Computed values

Within DFT (r2SCAN), AlB₂N₃ (Imm2) (at 2 GPa) is found to have a calculated band gap of 3.7 eV. AlAsO₄ (F-43m) was studied in DFT (r2SCAN), where its energy of formation equals -2.1 eV per atom. When AlAsO4 (P3121) is measured, the formation enthalpy is -1431.1 kJ/mol (298.15 K). chalcopyrite CuBSe₂ (I-42d) was studied in PET-OMat-S (machine-learned potential), where its volume equals 17 Å³ per atom. α-GeTe (R3m) (at 0.5 GPa) was studied in DFT (r2SCAN), where its volume equals 28 Å³ per atom. Measurements on GeTe (Fm-3m) at ambient pressure find a volume of 27.27 Å³/atom (diffraction). Within hybrid DFT (HSE06), GaAl3BP5 (R3m) (-1% biaxial strain in the (0001) plane) is found to have a calculated smallest direct gap of 1.793 eV. K2ThCu2S4 (C2/m) (at 4.5 GPa) was studied in PET-OMat-S+D3(BJ) (machine-learned potential) (remark: without LO-TO splitting), where its top optical phonon equals 335 cm⁻¹. ScRbO₂ (P6₃/mmc) (at 4.5 GPa) was studied in hybrid DFT (HSE06), where its lowest optical phonon at the zone centre (negative if imaginary) equals 74.25 cm⁻¹. CdMgZnTe3 (Cm) was studied in DFT (r2SCAN), where its calculated band gap equals 1.9 eV. Within DFT (PBEsol), KSe (Cmce) is found to have a volume of 34 Å³ per atom. ordered Sr₂TeBr₀.₅Cl₁.₅ (Cm) was studied in optB88-vdW, where its volume equals 33 Å³ per atom. ordered Mg₀.₂₅Hg₀.₇₅Se₀.₅Te₀.₅ (Cmm2) was studied in hybrid DFT (HSE06), where its mean electron mass equals 0.06 electron masses. Cs2PbClBr5 (I4mm) was studied in DD-r²SCANH, where its calculated smallest direct gap equals 2.776 eV. Ag₃SeO₄F (P-43m) was studied in hybrid DFT (HSE06), where its energy of formation equals -0.6 eV per atom. ordered Ge₀.₅Si₀.₅O₂ (I-4) was studied in DFT (r2SCAN), where its calculated band gap equals 5.5 eV. Within M06, InPO₄ (Cmmm) (applied [010]–[100] shear of +3.6%) is found to have a calculated band gap of 3.6 eV. Experimentally, unstrained InPO4 (orthorhombic, Cmcm) has a band gap of 4.5 eV. AlGaTe₃ (Cmc2₁) was studied in rVV10, where its volume equals 30 Å³ per atom. Ga₂In₄P₃As₃ (Pmm2) was studied in hybrid DFT (HSE06), where its calculated smallest direct gap equals 0.937 eV and its hole mass (harmonic mean over directions) equals 0.151 m_e. Within SOGGA11-X, TlYGeBr₆ (P312) is found to have a calculated band gap of 5.7 eV. Within BEEF-vdW, Co₂Ru₂YLaB₄ (C222) (under uniaxial strain of +0.75% in the [100] direction) is found to have a calculated band gap of 0.0 eV. GaIrV₆ (Pm-3) was studied in hybrid DFT (HSE06) (remark: without LO-TO splitting), where its top optical phonon equals 324 cm⁻¹. Within DFT (PBEsol), AlYF₆ (Fm-3m) is found to have a volume of 16 Å³ per atom. Within PBEsol+SOC, Zn₅Co (R32) is found to have a density of states within about 0.2 eV of the Fermi level of 0.438 states/eV per atom. NaNdSe2 (R-3m) was studied in DFT (PBEsol), where its largest spin moment on one atom equals 2.942 μB. Within DFT (r2SCAN), ordered In₀.₅Ga₀.₅As₀.₅P₀.₅ (P-4m2) (under uniaxial strain of -1.5% in the [001] direction) is found to have an energy relative to the unstrained cell of 1.244 meV/atom and a uniaxial stress, positive in tension of -1.081 GPa.